Calculated properties

Formula & Symmetry & Case & Theory & Remark & Result & expt. \\
\hline
BaSc2IrGe & P4/nmm, tetragonal & - & r2SCAN meta-GGA & - & bulk modulus B 21 GPa & - \\
K2Ba3Hf2O5ClF5 & P4mm & (100) surface & HSE06, as a correction to r2SCAN+rVV10 & from the mean of two faces 0.6 eV apart; a learned potential puts a cut that couldn't be used 0.48 J/m² lower & HSE06 ionisation potential (IP) 5.42 eV; electron affinity χ calculated with HSE06 0.67 eV & - \\
delta′-SrSiO3 & P21/c & - & r2SCAN meta-GGA & - & crystal density 3.98 g/cm3; energy relative to competing phases 26 meV/atom; cohesive energy per atom 6.24 eV atom⁻¹ & SrSiO3 (hexagonal SrSiO3): density 3.65 g/cm³ (single crystal) \\
Ca6SnO8 & Fm-3m, cubic & - & HSE06 hybrid DFT & - & calculated Eg 4.9 eV & - \\
ordered Mg0.2Cd0.8O & I4/m, tetragonal & - & r2SCAN meta-GGA & - & bulk modulus B 149 GPa & - \\
AgCd2GaO4 & I-42m, tetragonal & - & r2SCAN meta-GGA & - & net magnetic moment μ 0.0 μ_B/atom & - \\
CuAlF4 & P21/c & - & r2SCAN meta-GGA & - & crystal density 3.63 g/cm3; energy relative to competing phases 126 meV/atom; cohesive energy per atom 4.75 eV atom⁻¹ & - \\
Zn4Re2Te5O26 & P-3, trigonal & - & HSEsol & - & cell volume per atom 12 A^3/atom & - \\
CaRhPd6 & P6_3/mmc, hexagonal & - & r2SCAN meta-GGA & - & cell volume per atom 16 A^3/atom & - \\
AlGeSe & R-3m, rhombohedral & - & the study of doping limits (r2SCAN+rVV10, against HSE06's band edges) & - & VBM-referenced Fermi energy at the hole-doping limit -0.87 eV & - \\
WPtAg & P2/m, monoclinic & - & r2SCAN meta-GGA & - & shear modulus 75 GPa; Young modulus 201 GPa & - \\
Bi2Si2O7 & Aea2, orthorhombic & - & DD-RSH-CAM with spin-orbit coupling & - & calculated excess of the smallest direct bandgap over the fundamental bandgap at the DD-RSH-CAM level 0.04 eV & - \\
beta-Ca2SiO4 & P2_1/c, monoclinic & - & an estimate of Ce³⁺'s light (PBEsol ΔSCF and a learned potential's force constants, scaled to measurement) & - & estimated photon energy of 5d → 4f emission from trivalent cerium 2.74 eV & - \\
LiCr4N5(001) surface & I4/m, tetragonal & - & r2SCAN meta-GGA & - & surface energy per unit area 1.2 J/m^2 & - \\
LiAg24Ca7F48 & Cm, monoclinic & - & HSE06 hybrid DFT & - & calculated Eg 0.4 eV & - \\
La16MgRh15In7C & Cm & - & a learned potential, on a structure that the potential relaxed and DFT didn't & - & mean atomic volume of the structure optimised with a machine-learned potential and not with DFT 22.73 A^3/atom; MLIP formation energy (MLIP-relaxed structure, no DFT relaxation) -0.643 eV atom⁻¹; ML-potential decomposition energy (negative if stable, structure relaxed by the potential and not by DFT) 77 meV/atom & - \\
Sr15AcBiHf15O48 & P1, triclinic & - & r2SCAN0 & - & crystal density 7.86 g/cm3 & - \\
Ba2HfTaO6 & P-3m1, trigonal & - & r2SCAN meta-GGA & - & net magnetic moment μ 0.0 μ_B/atom & - \\
CsTi6Ru8Os8Al8As2 & P4/mmm, tetragonal & - & r2SCAN meta-GGA & - & net magnetic moment μ 0.0 μ_B/atom & - \\
TaWSe4 & P-3m1, trigonal & - & rVV10 & - & cell volume per atom 22 A^3/atom & - \\
RbHf2TaN4 & P6_3mc, hexagonal & - & r2SCAN meta-GGA & - & net magnetic moment μ 0.0 μ_B/atom & - \\
Ti3C2As & P6_3/mmc, hexagonal & - & DFT (PBEsol) & - & shear modulus 93 GPa; Young modulus 242 GPa & - \\
Cu3WSbSe3 & R3m & - & r2SCAN meta-GGA & - & formation energy -0.2 eV atom⁻¹ & - \\
CaPb2O2Br2 & C2/m, monoclinic & - & r2SCAN+rVV10 & - & barrier height for layer gliding 7.25 meV/Å^2; sliding energy barrier (higher value if there are two interlayer gaps) 7.25 meV/Å^2 & - \\
ZnBe4Se5 & P2_1, monoclinic & - & r2SCAN+rVV10 & - & cell volume per atom 18 A^3/atom & - \\
TaAu2 & P4/nmm, tetragonal & - & r2SCAN meta-GGA & - & shear modulus 26 GPa; Young modulus 73 GPa & - \\
Ta2N & P-3m1, trigonal & Va_Ta[0] & r2SCAN meta-GGA & - & E_vac (least electronegative species) 1.95 eV; change in total supercell magnetisation on introducing a vacancy 0.00 Bohr magnetons & - \\
MgBe2(PO4)2(01-12) surface & P-3c1, trigonal & - & r2SCAN meta-GGA & - & surface energy per unit area 0.6 J/m^2 & - \\
Bi5Ir2O12 & C2/m, monoclinic & - & r2SCAN meta-GGA & - & formation energy -1.1 eV atom⁻¹ & - \\
Ru3Al2Si(110) surface & Cmmm, orthorhombic & - & r2SCAN meta-GGA & - & surface energy per unit area 2.6 J/m^2 & - \\
Ba2La2Cu5Au & P-3m1, trigonal & - & r2SCAN meta-GGA & - & shear modulus 8 GPa; Young modulus 23 GPa & - \\
Pt3Zn7 & Imm2, orthorhombic & - & r2SCAN meta-GGA & - & shear modulus 42 GPa; Young modulus 112 GPa & - \\